DFT results

GGA-PBEsol gives Co₄MgCa [#216] a DOS near EF (about ±0.2 eV) of 1.222 states/eV per atom, a spin polarisation near the Fermi level of -73.70 % and a highest spin moment of any atom of 1.481 μ_B.

MACE-MPA-0 (machine-learned potential) gives PdVTa₄ [#38] (+2% [100] uniaxial strain) a volume per atom of 17.0 A^3/atom.

HSEsol gives C₃H₁₂GaN [#160] (at a pressure of 6 GPa) a theoretical lowest direct band-gap energy E_dir of 6.698 eV.

PET-OMat-S (machine-learned potential) predicts that PdNi₅ [#123] has a C44 of 117.7 GPa, a Poisson's ratio (Voigt–Reuss–Hill average) of 0.315, an isotropic aggregate VP of 5.648 km s⁻¹, an isotropic aggregate VS of 2.933 km s⁻¹ and a Debye temperature from elastic constants of 431.8 K.

PBEsol+D3(BJ) gives eriochalcite (H₄CuO₂Cl₂) a net magnetic moment μ of 0.11 Bohr magnetons per atom.

r²SCAN gives WV₂O₈ [#35] (biaxial ε∥ = +1%, (001) plane) a directionally averaged hole effective mass (harmonic mean) of 1.898 m_e, a strain energy per atom of 3.093 meV atom⁻¹ and an average of the two in-plane principal stresses (tension taken as positive) of 4.100 GPa.

MACE-MPA-0+D3(BJ) (machine-learned potential) predicts that Y₄Ac₂O₈IBr [#139] has a volume per atom of 18.7 A^3/atom.

SG4 gives SnMg₂S₄ [#121] a directionally averaged hole effective mass (harmonic mean) of 0.703 m_e, a Voigt–Reuss–Hill shear modulus of 11.41 GPa, a Hill Young's modulus EH of 30.01 GPa, a C11 of 36.23 GPa and a C12 of 17.98 GPa.

PET-MAD-S 1.6+D3(BJ) (machine-learned potential) predicts that ordered AlSe₀.₂₅S₀.₇₅ [#8] has a volume per atom of 22.6 A^3/atom.

r²SCAN predicts that AgKO₂ [#47] (-3% (001) biaxial strain, out-of-plane dimension fixed) has a strain energy per atom of 15.79 meV atom⁻¹ and an average of the two in-plane principal stresses (tension taken as positive) of -5.388 GPa.

HSE gives WAs [#63] (+3% (001) biaxial strain, out-of-plane dimension fixed) a theoretical band gap Eg of 0.00 eV.

DFT-LDA predicts that Ca5Ag4Al [P4/mmm] (remark: doubtful) has a DOS near EF (about ±0.2 eV) of 0.709 states/eV per atom.

r²SCAN predicts that Ga₃Y [#221] has a volume per atom of 19.1 A^3/atom.

MACE-MPA-0 (machine-learned potential) gives Al8PAs3Sb4 [C2] a volume per atom of 25.8 A^3/atom.

r²SCAN predicts that ordered GaP₀.₈₇₅Sb₀.₁₂₅ [#121] (biaxial ε∥ = -0.8%, (001) plane) has a CBM effective mass of 0.35 m_e.

r²SCAN predicts that Bi₂KRbCs₄ [#189] has a volume per atom of 54.9 A^3/atom.

HLE17 gives Zn₃Be₃S₄Te₂ [#156] (biaxial ε∥ = -0.75%, (0001) plane) a theoretical band gap Eg of 2.21 eV.

HSE predicts that platinum digermanide [#58] has a DOS near EF (about ±0.2 eV) of 0.270 states/eV per atom, a Voigt–Reuss–Hill shear modulus of 64.54 GPa, a Hill Young's modulus EH of 166.9 GPa, a Poisson's ratio (Voigt–Reuss–Hill average) of 0.293, an isotropic aggregate VP of 4.528 km s⁻¹ and an isotropic aggregate VS of 2.450 km s⁻¹.

ωB97X gives Föppl-structure lithium peroxide (biaxial ε∥ = -3%, (101̄0) plane) a theoretical band gap Eg of 10.34 eV. When unstrained LiO (P63/mmc) is measured, the optical gap is 3.0 eV (powder, 295 K, UV/Vis diffuse reflectance).

BEEF-vdW predicts that InGa3As3Sb [P3m1] (remark: without LO-TO splitting) has a highest phonon wavenumber at q = 0 (without LO–TO splitting) of 237 cm⁻¹.

GGA-PBEsol predicts that Cd2Si2Sb3P [C2] has a CBM effective mass of 0.06 m_e.

rVV10+U gives hafnia [#225] (in the unit cell of NpO₂) a Voigt–Reuss–Hill shear modulus of 39.35 GPa, a Hill Young's modulus EH of 101.3 GPa, a C11 of 298.7 GPa, a C12 of -29.99 GPa and a C44 of 5.82 GPa. Experimentally, unstrained HfO2 (P21/c) has a shear modulus of 109.2 GPa (powder, sonic resonance at room temperature). Experimentally, unstrained HfO2 (monoclinic, P21/c) has a Young's modulus of 240 GPa (298 K).

GGA-PBEsol gives In₂La₂Ge [#63] (in the unit cell of La₂Al₂Ge) a DOS near EF (about ±0.2 eV) of 0.670 states/eV per atom.

r²SCAN gives Zn6SSeTe4 [Cm] (remark: doubtful) a CBM effective mass of 0.39 m_e.

r2SCAN+D3(BJ) gives HfZrSn2S8 [P2/m] (+6.75% shear strain between [100] and [010]) a strain energy per atom of 13.92 meV atom⁻¹ and a shear stress σs of 2.876 GPa.

r²SCAN predicts that ReNb₈ [#139] (at a pressure of 16 GPa) has a cell length a of 9.618 angstrom, a c-axis lattice parameter of 3.175 angstrom, a volumetric mass density of 10.51 g/cm^3, a mean NN distance of 2.743 angstrom, a distance from niobium to the closest atom in its first coordination shell of 2.728 angstrom and a longest Nb bond length in the first coordination shell of 3.241 angstrom.

r2SCAN+D3(BJ) gives C₅H₁₀N₂O₆ [#4] (at a pressure of 6 GPa) a volume per atom of 7.2 A^3/atom. As measured, C5H10N2O6 (P21) at ambient pressure has a volume of 9.01 Å³/atom (80 K, diffraction).

HSE gives VTl₂SCl₅ [#107] (in the unit cell of Tl₂TaSCl₅) a CBM effective mass of 2.57 m_e.

optB88-vdW gives NbW3Se5Te3 [P3m1] (+3% uniaxial strain along [0001]) a DOS near EF (about ±0.4 eV) of 0.274 states/eV per atom.

HSE predicts that AuSi [P63/mmc] has a DOS near EF (about ±0.2 eV) of 0.306 states/eV per atom, an average vF of 10.56 10⁵ m/s, a Voigt–Reuss–Hill shear modulus of 19.56 GPa, a Hill Young's modulus EH of 55.49 GPa, a C11 of 141.9 GPa and a C12 of 111.8 GPa.

r2SCAN+D3(BJ) gives C₄H₂N₄S₄ [#15] (at a pressure of 6 GPa) a volume per atom of 11.5 A^3/atom. As measured, C4H2N4S4 (C2/c) at ambient pressure has a volume of 15.05 Å³/atom (291 K, diffraction).

r2SCAN+rVV10 predicts that PbHg2Zn2Se5 [R3m] (remark: doubtful: the gap is so narrow that the bands may be inverted) has a CBM effective mass of 0.06 m_e.